First-principles data

DFT (r2SCAN) run on Mn₂GeSiTe₆ (No. 157) finished: theoretical bandgap energy = 0.0 eV
DFT (r2SCAN) run on LiRh₂In (No. 225) finished: theoretical bandgap energy = 0.0 eV
hybrid DFT (HSE06) run on Tl₂Ag₂ZrTe₄ (No. 21) finished: theoretical bandgap energy = 1.5 eV
r²SCAN+U+rVV10 run on Sr₃MnTa₂O₉ (No. 164) finished: theoretical bandgap energy = 1.9 eV
hybrid DFT (HSE06) run on CaTaO2N (Cc) finished: theoretical bandgap energy = 3.4 eV; vs experiment: CaTaO2N (Pnma): optical gap = 2.48 eV (powder, 298 K, approximate absorption onset, UV-Vis reflectance)
hybrid DFT (HSE06) run on ordered ZrBr₁.₅Cl₀.₅ (No. 11) finished: theoretical bandgap energy = 1.0 eV
r²SCANh run on Zn₃GaAlSe₆ (No. 146) finished: theoretical bandgap energy = 2.7 eV
hybrid DFT (HSE06) run on Ra₂AcNbO₆ (No. 12) finished: theoretical bandgap energy = 4.5 eV
hybrid DFT (HSE06) run on Rb₂PdClF₃ (No. 1) finished: theoretical bandgap energy = 3.9 eV
DFT (r2SCAN) run on In₂SnS₄ (No. 156) finished: theoretical bandgap energy = 0.0 eV
DFT (r2SCAN) run on GdYB4C4 (I422) finished: theoretical bandgap energy = 0.0 eV
GW (G0W0 from HSE06) run on silicon (Si) (No. 92), start: HSE06 finished: theoretical bandgap energy = 2.0 eV; vs experiment: Si (diamond cubic, Fd-3m): band gap = 1.1 eV
hybrid DFT (HSE06) run on ordered NaBr₀.₅Cl₁.₅ (No. 166) finished: theoretical bandgap energy = 3.3 eV
DFT (r2SCAN) run on Tl₂TaF₆ (No. 216) finished: theoretical bandgap energy = 0.0 eV
hybrid DFT (HSE06) run on SnP₂Se₂S₄ (No. 1) finished: theoretical bandgap energy = 1.5 eV
r²SCAN+rVV10 run on Nb₅Te₄ (No. 87) finished: theoretical bandgap energy = 0.0 eV